DFT results

rhombohedral Pb3CdS2Se2 (R-3m, rhombohedral) by MACE-MPA-0 (machine-learned potential) => incompressibility 51 GPa
rhombohedral Al2PSb (R3m, rhombohedral) by PET-MAD-S 1.6 (machine-learned potential) => mean phonon thermal conductivity κph at a temperature of 300 K 21.86 W/(m·K), 300 K lattice thermal conductivity (LTC) transverse to the c axis 27.19 W/(m·K), mean phonon thermal conductivity κph at 300 K, excluding phonon-isotope scattering 22.06 W/(m·K)
monoclinic Bi2TlO4F (C2/m, monoclinic) by HSE06 => calculated smallest direct gap 2.715 eV
orthorhombic Mg-Cu-Zn compound MgCuZn2 (Cmmm, orthorhombic), keeping the MgAgZn2 lattice by r2SCAN => average nearest-neighbor distance ⟨dNN⟩ 2.818 Å, mean Cu-site bond distance (CN = 12) 2.854 Å
shcherbinaite (vanadium pentoxide), -3% isotropic strain within the (100) plane by PBEsol => calculated smallest direct gap 1.892 eV [measured: unstrained V2O5 (Pmmn): smallest direct gap 2.3 eV (powder, diffuse reflectance)]
PtAlGe (F-43m), on the lattice of PtAlSn by PET-OMAD-S (machine-learned potential) (remark: without LO-TO splitting) => ω_max(Γ) 202 cm^-1
orthorhombic Ti-Co-Ni-Al compound TiCoNiAl (Pmmm, orthorhombic) by HLE17 => near-Fermi-level density of states (DOS, window half-width ≈ 0.2 eV) 0.788 states/eV per atom, ⟨vF⟩ 3.303 10⁵ m/s
trigonal BaSrSi8O18 (P312, trigonal) by r2SCAN => ρ 3.613 g/cm³, average nearest-neighbor distance ⟨dNN⟩ 1.703 Å, unit cell dimension a 6.457 Å, lattice parameter c 9.390 Å, mean separation ⟨d⟩ between barium and its 6 closest neighbors 2.741 Å, mean separation ⟨d⟩ between strontium and its 6 closest neighbors 2.705 Å